Calculated properties

Within MACE-MPA-0 (machine-learned potential), Ga$_2$AlNAs$_2$ (P3m1, no. 156) is found to have a shear modulus (Hill average) of 21.81 GPa, a Young's modulus (Hill average) of 59.43 GPa, an elastic constant C11 of 88.89 GPa, an elastic constant C12 of 61.97 GPa, an elastic constant C13 of 51.05 GPa and an elastic constant C33 of 152.2 GPa.
Within r2SCAN, rock-salt CaTe (Fm-3m) is found to have a shear modulus (Hill average) of 26.43 GPa, a Young's modulus (Hill average) of 65.04 GPa, an elastic constant C11 of 90.98 GPa, an elastic constant C12 of 14.84 GPa, an elastic constant C44 of 20.63 GPa and a Poisson's ratio (Hill average) of 0.231.
Within PET-OMat-S (machine-learned potential), ordered Hf$_{0.8}$Zr$_{0.2}$C (I4/mmm, no. 139) is found to have a shear modulus (Hill average) of 165.3 GPa, a Young's modulus (Hill average) of 400.6 GPa, an elastic constant C11 of 447.0 GPa, an elastic constant C12 of 141.6 GPa, an elastic constant C13 of 106.0 GPa and an elastic constant C33 of 482.2 GPa.
TaV$_5$Cr$_2$ (I4/mmm, no. 139) was studied in MACE-MPA-0 (machine-learned potential), where its shear modulus (Hill average) equals 52.46 GPa, its Young's modulus (Hill average) equals 145.4 GPa, its highest zone-centre vibration of the computed cell equals 283.6 cm⁻¹, its energy of mixing from V3Cr and Ta3Cr in the P4/mmm structure equals 37.51 meV/atom and its Poisson's ratio (Hill average) equals 0.386.
V$_2$RhC (R3m, no. 160) was studied in MACE-MPA-0 (machine-learned potential), where its shear modulus (Hill average) equals 80.09 GPa, its Young's modulus (Hill average) equals 212.3 GPa, its elastic constant C11 equals 331.3 GPa, its elastic constant C12 equals 140.1 GPa, its elastic constant C13 equals 136.1 GPa and its elastic constant C33 equals 340.6 GPa.
Ti$_6$In$_6$PN$_2$ (C2/m, no. 12) was studied in PET-OMAD-S (machine-learned potential), where its shear modulus (Hill average) equals 58.30 GPa, its Young's modulus (Hill average) equals 146.6 GPa, its highest zone-centre vibration of the computed cell equals 561.6 cm⁻¹, its energy of mixing from Ti2In2N and Ti2In2P in the R-3m structure equals 27.51 meV/atom, its Poisson's ratio (Hill average) equals 0.257 and its longitudinal speed of sound in a polycrystal equals 5.173 km/s.
Ag$_4$Zn$_4$AlGa$_3$Te$_{12}$ (P1, no. 1) was studied in PET-OMat-S (machine-learned potential), where its shear modulus (Hill average) equals 16.80 GPa, its Young's modulus (Hill average) equals 44.30 GPa, its highest zone-centre vibration of the computed cell equals 311.7 cm⁻¹, its energy of mixing from AgZnGaTe3 and AgZnAlTe3 in the Cm structure equals -0.028 meV/atom, its Poisson's ratio (Hill average) equals 0.319 and its longitudinal speed of sound in a polycrystal equals 3.393 km/s.
MgCu$_2$I$_4$ (I$\bar{4}$2m, no. 121) was studied in PBEsol+D3(BJ), where its shear modulus (Hill average) equals 10.76 GPa, its Young's modulus (Hill average) equals 28.88 GPa, its elastic constant C11 equals 42.36 GPa, its elastic constant C12 equals 29.38 GPa, its elastic constant C13 equals 25.63 GPa and its elastic constant C33 equals 32.73 GPa.
BaMgSi (Pnma, no. 62) was studied in PBEsol, where its shear modulus (Hill average) equals 25.17 GPa, its Young's modulus (Hill average) equals 61.98 GPa, its Poisson's ratio (Hill average) equals 0.232, its longitudinal speed of sound in a polycrystal equals 4.293 km/s, its transverse speed of sound in a polycrystal equals 2.538 km/s and its elastic Debye temperature equals 279.4 K.
Within PET-OMat-S (machine-learned potential), K$_4$Pd$_2$H$_6$BrCl (Imm2, no. 44) is found to have a shear modulus (Hill average) of 8.02 GPa, a Young's modulus (Hill average) of 19.33 GPa, a highest zone-centre vibration of the computed cell of 1975 cm⁻¹, an energy of mixing from K2PdH3Cl and K2PdH3Br in the Amm2 structure of 1.201 meV/atom, a Poisson's ratio (Hill average) of 0.206 and a longitudinal speed of sound in a polycrystal of 2.736 km/s.
Within MACE-MPA-0 (machine-learned potential), Sr$_6$Si$_2$SO (C2/m, no. 12) is found to have a shear modulus (Hill average) of 15.60 GPa, a Young's modulus (Hill average) of 40.88 GPa, a highest zone-centre vibration of the computed cell of 258.3 cm⁻¹, a Poisson's ratio (Hill average) of 0.310, a longitudinal speed of sound in a polycrystal of 4.000 km/s and a transverse speed of sound in a polycrystal of 2.098 km/s.
Ti5FeN6 (C2/m) was studied in MACE-MPA-0 (machine-learned potential) (remark: not the ground state), where its shear modulus (Hill average) equals 136.3 GPa, its Young's modulus (Hill average) equals 331.6 GPa, its Poisson's ratio (Hill average) equals 0.216, its longitudinal speed of sound in a polycrystal equals 8.188 km/s, its transverse speed of sound in a polycrystal equals 4.927 km/s and its elastic Debye temperature equals 770.2 K.
Fe$_3$Si (triiron silicide) (Fm$\bar{3}$m, no. 225) was studied in SevenNet-0 (machine-learned potential), where its shear modulus (Hill average) equals 53.73 GPa, its Young's modulus (Hill average) equals 147.8 GPa, its elastic constant C11 equals 306.0 GPa, its elastic constant C12 equals 102.0 GPa, its elastic constant C13 equals 184.3 GPa and its elastic constant C33 equals 225.6 GPa. As measured, it has a shear modulus of 88 GPa (experimental value quoted from Rausch and Kayser), a Young's modulus of 200 GPa (polycrystal, 293 K, flexural resonance), a C11 of 232 GPa (single crystal, 293 K, ultrasonic) and a C12 of 156.27 GPa (DO3).
Within PET-OMAD-S (machine-learned potential), Al$_2$WO$_6$ (P$\bar{3}$1m, no. 162) is found to have a shear modulus (Hill average) of 167.1 GPa, a Young's modulus (Hill average) of 410.0 GPa, an elastic constant C11 of 445.9 GPa, an elastic constant C12 of 141.3 GPa, an elastic constant C13 of 165.7 GPa and an elastic constant C33 of 413.5 GPa.
Within PET-MAD-S 1.6 (machine-learned potential), Ta$_3$Nb$_4$N$_7$ (Amm2, no. 38) is found to have a shear modulus (Hill average) of 212.4 GPa, a Young's modulus (Hill average) of 505.1 GPa and a Poisson's ratio (Hill average) of 0.189.
Ga$_2$GeS (I$\bar{4}$2d, no. 122) was studied in SevenNet-0 (machine-learned potential), where its shear modulus (Hill average) equals 8.20 GPa, its Young's modulus (Hill average) equals 23.10 GPa, its elastic constant C11 equals 51.09 GPa, its elastic constant C12 equals 44.06 GPa, its elastic constant C13 equals 34.53 GPa and its elastic constant C33 equals 50.57 GPa.
Within rVV10, Nb$_2$S$_9$ (P$\bar{1}$, no. 2) is found to have a shear modulus (Hill average) of 11.77 GPa, a Young's modulus (Hill average) of 30.28 GPa and a Poisson's ratio (Hill average) of 0.286.
Within PET-OMat-S (machine-learned potential), Ca$_2$N$_2$I (C2/c, no. 15) is found to have a shear modulus (Hill average) of 20.65 GPa, a Young's modulus (Hill average) of 52.86 GPa, a Poisson's ratio (Hill average) of 0.280, a longitudinal speed of sound in a polycrystal of 4.202 km/s, a transverse speed of sound in a polycrystal of 2.324 km/s and an elastic Debye temperature of 282.1 K.
Within PET-OMat-S (machine-learned potential), Ru$_2$CoNi (P$\bar{6}$m2, no. 187) is found to have a shear modulus (Hill average) of 114.2 GPa, a Young's modulus (Hill average) of 294.5 GPa, an elastic constant C11 of 394.4 GPa, an elastic constant C12 of 157.6 GPa, an elastic constant C13 of 143.5 GPa and an elastic constant C33 of 421.3 GPa.
Within MACE-MPA-0 (machine-learned potential), FeCo6NiPd (Cm) is found to have a shear modulus (Hill average) of 87.70 GPa, a Young's modulus (Hill average) of 226.0 GPa, a highest zone-centre vibration of the computed cell of 259.2 cm⁻¹, an energy of mixing from FeCo6Pd2 and FeCo6Ni2 in the C2/m structure of 6.838 meV/atom, a Poisson's ratio (Hill average) of 0.289 and a longitudinal speed of sound in a polycrystal of 5.702 km/s.
Within MACE-MPA-0 (machine-learned potential), Rb$_4$PtAsP (C2/m, no. 12) is found to have a shear modulus (Hill average) of 5.18 GPa, a Young's modulus (Hill average) of 13.91 GPa, a highest zone-centre vibration of the computed cell of 352.9 cm⁻¹, an energy of mixing from Rb4PtAs2 and Rb4PtP2 in the R-3m structure of -0.268 meV/atom, a Poisson's ratio (Hill average) of 0.344 and a longitudinal speed of sound in a polycrystal of 2.396 km/s.
Within MACE-MPA-0 (machine-learned potential), Sc$_4$HfNi$_5$ (P4/mmm, no. 123) is found to have a shear modulus (Hill average) of 45.72 GPa, a Young's modulus (Hill average) of 120.4 GPa, an elastic constant C11 of 182.3 GPa, an elastic constant C12 of 75.49 GPa, an elastic constant C13 of 73.27 GPa and an elastic constant C33 of 175.9 GPa.
IrPt$_2$AgO$_6$ (R3, no. 146) was studied in SevenNet-0 (machine-learned potential), where its shear modulus (Hill average) equals 27.03 GPa, its Young's modulus (Hill average) equals 75.63 GPa, its elastic constant C11 equals 186.3 GPa, its elastic constant C12 equals 139.8 GPa, its elastic constant C13 equals 96.21 GPa and its elastic constant C33 equals 131.4 GPa.
Within PET-MAD-S 1.6 (machine-learned potential), Hf$_5$Ga (Cmmm, no. 65) is found to have a shear modulus (Hill average) of 46.55 GPa, a Young's modulus (Hill average) of 119.9 GPa, a Poisson's ratio (Hill average) of 0.288, a longitudinal speed of sound in a polycrystal of 3.485 km/s, a transverse speed of sound in a polycrystal of 1.902 km/s and an elastic Debye temperature of 230.0 K.
NiPd$_5$Fe$_2$ (I4/mmm, no. 139) was studied in PET-OMat-S (machine-learned potential), where its shear modulus (Hill average) equals 71.21 GPa, its Young's modulus (Hill average) equals 183.9 GPa, its highest zone-centre vibration of the computed cell equals 250.3 cm⁻¹, its energy of mixing from Ni3Fe and Pd3Fe in the Pm-3m structure equals 23.36 meV/atom, its Poisson's ratio (Hill average) equals 0.291 and its longitudinal speed of sound in a polycrystal equals 4.836 km/s.
Ti$_4$Rh$_4$AsP$_3$ (P$\bar{4}$3m, no. 215) was studied in HSE06, where its shear modulus (Hill average) equals 68.97 GPa, its Young's modulus (Hill average) equals 184.8 GPa, its energy of mixing from TiRhAs and TiRhP in the F-43m structure equals 4.184 meV/atom, its Poisson's ratio (Hill average) equals 0.339, its longitudinal speed of sound in a polycrystal equals 6.450 km/s and its transverse speed of sound in a polycrystal equals 3.181 km/s.
CuAl$_2$Se$_3$I (Cm, no. 8) was studied in PET-OMat-S+D3(BJ) (machine-learned potential), where its shear modulus (Hill average) equals 23.10 GPa, its Young's modulus (Hill average) equals 58.83 GPa, its Poisson's ratio (Hill average) equals 0.273, its longitudinal speed of sound in a polycrystal equals 3.991 km/s, its transverse speed of sound in a polycrystal equals 2.230 km/s and its elastic Debye temperature equals 254.2 K.
MgAlFe$_2$Ni$_4$C$_2$ (I4/mmm, no. 139) was studied in HSE06 (remark: doubtful: a missing or small moment may come from starting with too little spin, or none), where its shear modulus (Hill average) equals 116.9 GPa and its Young's modulus (Hill average) equals 298.7 GPa.
In3Al2N2P3 (R3m) was studied in PBEsol, where its shear modulus (Hill average) equals 39.93 GPa, its Young's modulus (Hill average) equals 104.7 GPa, its elastic constant C11 equals 151.2 GPa, its elastic constant C12 equals 63.16 GPa, its elastic constant C13 equals 55.99 GPa and its elastic constant C33 equals 181.5 GPa.
Cr3CN (Cmcm) was studied in SevenNet-0 (machine-learned potential), where its shear modulus (Hill average) equals 77.88 GPa, its Young's modulus (Hill average) equals 215.2 GPa, its Poisson's ratio (Hill average) equals 0.381, its longitudinal speed of sound in a polycrystal equals 7.732 km/s, its transverse speed of sound in a polycrystal equals 3.385 km/s and its elastic Debye temperature equals 549.2 K.
Within PET-OMAD-S (machine-learned potential), ordered Ba$_{0.5}$Ca$_{0.5}$As (P$\bar{6}$m2, no. 187) is found to have a shear modulus (Hill average) of 22.50 GPa, a Young's modulus (Hill average) of 56.81 GPa, an elastic constant C11 of 67.67 GPa, an elastic constant C12 of 29.44 GPa, an elastic constant C13 of 24.37 GPa and an elastic constant C33 of 67.57 GPa.
cubic perovskite strontium stannate was studied in HSE06, where its shear modulus (Hill average) equals 99.75 GPa, its Young's modulus (Hill average) equals 249.4 GPa, its elastic constant C11 equals 318.4 GPa, its elastic constant C12 equals 90.05 GPa, its elastic constant C44 equals 91.16 GPa and its Poisson's ratio (Hill average) equals 0.250.